Calculated properties

With r²SCAN, we obtain for Lu3TaO7 in C2221 (remark: without LO-TO splitting) a highest-frequency Γ mode without LO–TO splitting of 912 cm⁻¹. Calculations on Ge5Si3 in R3m (-1.2% uniaxial strain along [11-20]) with HSE06 (remark: without LO-TO splitting) yield a highest-frequency Γ mode without LO–TO splitting of 420 cm⁻¹. With HSE06, we obtain for Ge3Si4Sn in No. 6 (remark: without LO-TO splitting) a highest-frequency Γ mode without LO–TO splitting of 486 cm⁻¹. With rVV10, we obtain for GePbSe8Sn2 in No. 10 (shear strain of +1.5% between the [100] and [010] directions) (remark: without LO-TO splitting) a highest-frequency Γ mode without LO–TO splitting of 182 cm⁻¹. Calculations on AgInMgPt in No. 216 with SG4 (remark: without LO-TO splitting) yield a highest-frequency Γ mode without LO–TO splitting of 243 cm⁻¹. Calculations on Hg5S3Te2 in No. 119 with PET-MAD-S 1.6 (machine-learned potential) (remark: without LO-TO splitting) yield a highest-frequency Γ mode without LO–TO splitting of 244 cm⁻¹. With HSEsol, we obtain for Mg2IrPtCu4 in I4/mmm (remark: without LO-TO splitting) a highest-frequency Γ mode without LO–TO splitting of 331 cm⁻¹. With rVV10, we obtain for Br in No. 87 (remark: without LO-TO splitting) a highest-frequency Γ mode without LO–TO splitting of 196 cm⁻¹. In experiments on Br (Cmce), the highest zone-centre phonon is 302 cm⁻¹ (Raman spectroscopy). Calculations on Cu2STe in P-4m2 with PBEsol (remark: without LO-TO splitting) yield a highest-frequency Γ mode without LO–TO splitting of 344 cm⁻¹. With r²SCAN, we obtain for InAl2B2As5 in R3m (remark: without LO-TO splitting) a highest-frequency Γ mode without LO–TO splitting of 621 cm⁻¹. Calculations on C4Cr2SiTa in No. 156 (at 4.5 GPa) with PBEsol (remark: without LO-TO splitting) yield a highest-frequency Γ mode without LO–TO splitting of 763 cm⁻¹. With PBEsol, we obtain for C3GeSi3Sn in No. 6 (remark: without LO-TO splitting) a highest-frequency Γ mode without LO–TO splitting of 777 cm⁻¹. Calculations on SrAlGaB2O7 in R3 (-3% biaxial strain in the (0001) plane) with PBEsol (remark: without LO-TO splitting) yield a highest-frequency Γ mode without LO–TO splitting of 1301 cm⁻¹. Calculations on Al2InN3 in No. 119 (under uniaxial strain of -1.5% in the [110] direction) with r²SCAN (remark: without LO-TO splitting) yield a highest-frequency Γ mode without LO–TO splitting of 747 cm⁻¹. Calculations on Pd5Sn in No. 5 with HSE06 (remark: without LO-TO splitting) yield a highest-frequency Γ mode without LO–TO splitting of 202 cm⁻¹. Calculations on Al2Pd in No. 225 (shear strain of +2.25% between the [110] and [001] directions) with PBEsol (remark: without LO-TO splitting) yield a highest-frequency Γ mode without LO–TO splitting of 284 cm⁻¹.